HSE06@PBE predicts that rhombohedral magnesium cyanamide (space group R3̄m) has a calculated smallest direct gap of 5.864 eV.
HSE06@PBE gives tetragonal BAlP₂ (space group P4̄m2) a calculated smallest direct gap of 1.302 eV.
PBE0@PBE gives beta-cristobalite silicon dioxide (space group I4̄2d) a calculated smallest direct gap of 8.396 eV. Experiment gives SiO2 (P42/mnm) an optical gap of 8.75 eV (single crystal, 290 K, optical absorption threshold).
LDA predicts that CuPt-ordered InAlP2 (space group R3m) has a calculated smallest direct gap of 1.596 eV. In experiments on Al0.5In0.5P (alloy, F-43m), the smallest direct gap is 2.61 eV (film, 6e+17 carriers per cm³, p-type cladding layer in laser structure, photoreflectance).
HSE06@PBE predicts that 2H-aluminum nitride has a calculated smallest direct gap of 5.537 eV. Experimentally, it has a band gap of 6.28 eV (hexagonal, 0 K).
PBEsol+D3(BJ) predicts that brucite MgH₂O₂ (space group P3̄m1) has a calculated smallest direct gap of 4.590 eV.
GW (G₀W₀@LDA) gives antifluorite Rb2Te (space group Fm-3m) (-3% uniaxial strain along [001]) a calculated smallest direct gap of 3.403 eV.
PBE+D3 gives cubic boron arsenide (space group F4̄3m) (+1.2% isotropic strain within the (001) plane) a calculated smallest direct gap of 3.058 eV. Experiment gives unstrained BAs (zinc blende, F-43m) a smallest direct gap of 4.12 eV (300 K, spectroscopic ellipsometry).
WC gives cubic perovskite cesium calcium fluoride (space group Pm3̄m) a calculated smallest direct gap of 7.122 eV.
r²SCAN gives rhombohedral boron subphosphide (space group R3̄m) (+1.2% isotropic strain within the (0001) plane) a calculated smallest direct gap of 2.704 eV.
r²SCAN gives fluorite CdF2 (space group Fm-3m) (+2.4% biaxial strain in the (001) plane, other dimensions held) a calculated smallest direct gap of 4.090 eV. Experimentally, unstrained CdF2 (Fm-3m) has a smallest direct gap of 8.7 eV.
GFN1-xTB (tight binding) predicts that wurtzite Si₀.₅Ge₀.₅ (+2.4% isotropic strain within the (0001) plane) has a calculated smallest direct gap of 0.510 eV.
GW (G₀W₀@PBEsol) predicts that B3 aluminum arsenide (-1% isotropic strain within the (111) plane) has a calculated smallest direct gap of 2.969 eV. In the lab, unstrained AlAs (F-43m) shows a smallest direct gap of 3.02 eV (298 K, at zone centre).
r²SCAN gives trigonal Al₃NP₂ (space group P3m1) (+0.8% isotropic strain within the (112̄0) plane) a calculated smallest direct gap of 0.447 eV.
LDA predicts that rhombohedral SrCAs₂ (space group R3̄m) has a calculated smallest direct gap of 0.747 eV.
HSE06@PBE predicts that Li2O (space group Fm-3m) (at 3 GPa) has a calculated smallest direct gap of 7.363 eV.